First-principles data

PBE+D3(BJ) run on lead zinc iodide PbZnI₄ (#156), (0001) biaxial strain, ε = +2.4% finished: mean atomic volume = 37.1 Å^3/atom
MACE-MPA-0 (machine-learned potential) run on HfAg₅Sn₂ intermetallic (#25) finished: VRH shear modulus G = 16.00 GPa, E_VRH = 44.97 GPa, Poisson's ratio (Voigt–Reuss–Hill average) = 0.406, isotropic aggregate VP = 3.164 km/s, transverse elastic wave velocity in the polycrystal = 1.260 km/s, ΘD (elastic) = 157.4 K
r²SCAN+rVV10 run on Mo3TaS8 (P-6m2) (remark: doubtful: it includes the strain energy of another functional's geometry) finished: E_f = -1.09 eV/atom
HSE06@PBE run on B1 lithium fluoride, under uniaxial strain of +1% in the [001] direction finished: calculated bandgap = 10.97 eV [experiment: unstrained LiF (rock salt, Fm-3m): band gap = 13.7 eV (mostly low-temperature values)]
RPBE run on hafnium tungsten oxide HfWO₄ (#123) finished: average DOS within approximately ±0.2 eV of the Fermi level = 0.791 states/eV per atom
PBE run on Nb₂TaAsO₁₀ (#38) finished: mean atomic volume = 16.3 Å^3/atom
PBE run on vanadium trioxide (V₂O₃) (#166), under an applied pressure of 8 GPa finished: mean atomic volume = 15.1 Å^3/atom [experiment: V2O3 (R-3c) at ambient pressure: volume = 9.86 Å³/atom (diffraction)]
PET-OMat-S (machine-learned potential) run on cobalt platinum ruthenium silicide Co₂PtRuSi₄ (#6) finished: lowest zone-center optical phonon frequency (negative if imaginary) = 111.7 1/cm